r2SCAN+rVV10 gives RuMo2Se4 [P-1] an energy of formation of -0.66 eV/atom.

r2SCAN+rVV10 predicts that cubic CsSnBr3 [Pm-3m] has an energy of formation of -1.35 eV/atom.

DFT (r2SCAN) gives EuRh6Sb4 [P-6m2] an energy of formation of -0.62 eV/atom.

r2SCAN+rVV10 gives KTh4Ni4 [Pmmn] (no spin) an energy of formation of -0.26 eV/atom.

r2SCAN+rVV10 gives NbTl₃Se₄ [I4̄3m] an energy of formation of -0.68 eV/atom.

DFT (r2SCAN) predicts that Ag₂Si₄O₉ [P1] has an energy of formation of -2.40 eV/atom.

r2SCAN+rVV10 predicts that MgLaSb₂ [P4/nmm] has an energy of formation of -0.92 eV/atom.

DFT (r2SCAN) gives fluorite-type TmH₂ an energy of formation of -0.81 eV/atom. In experiments on TmH2 (Fm-3m), the formation enthalpy is -224 kJ/mol, or -0.774 eV/atom.

DFT-PBE predicts that NbSrB₄ [P6/mmm] has an energy of formation of -0.39 eV/atom.

HSE06+D3 gives TaOAt₂ [C2/m] an energy of formation of -1.18 eV/atom.

DFT (r2SCAN) predicts that Ir₃S₈ [R3̄] has an energy of formation of -0.44 eV/atom.

r2SCAN+rVV10 gives La₈Ca₃N₉H₂ [P1̄] an energy of formation of -1.38 eV/atom.

DFT (r2SCAN) gives Ni₃Te₂ [P2₁/m] an energy of formation of -0.15 eV/atom.

DFT (r2SCAN) gives PdRaP [P2₁3] an energy of formation of -0.98 eV/atom.

DFT (r2SCAN) gives D03-ordered AlFe₃ an energy of formation of -0.14 eV/atom. Experimentally, it has a formation enthalpy of -78 kJ/mol (assessed experimental data).

DFT (r2SCAN) gives Ru2GaGe [P4/mmm] an energy of formation of -0.30 eV/atom.

DFT-PBEsol gives MnP-type WP [Pnma] an energy of formation of -0.47 eV/atom.

DFT (r2SCAN) gives Ni₂SmGe₂ [I4/mmm] an energy of formation of -0.73 eV/atom.

DFT (r2SCAN) predicts that PbTiO4 [P-421m] has an energy of formation of -2.09 eV/atom.

HSE06+D3 gives beta-ZrNCl an energy of formation of -2.07 eV/atom.

optB86b-vdW gives Li₄Rb₂O₃ [I4/mmm] an energy of formation of -1.65 eV/atom.

r2SCAN+rVV10 gives Sr(H2PO2)2 [C2/c] an energy of formation of -1.66 eV/atom.

DFT (r2SCAN) gives K₂SiO₃ [Cmcm] an energy of formation of -2.52 eV/atom. Measurements on K2SiO3 (phase not stated) find a formation enthalpy of -365.9 kcal/mol (298 K).

DFT (r2SCAN) gives Bi₂GaNi₃ [R3̄m] an energy of formation of -0.05 eV/atom.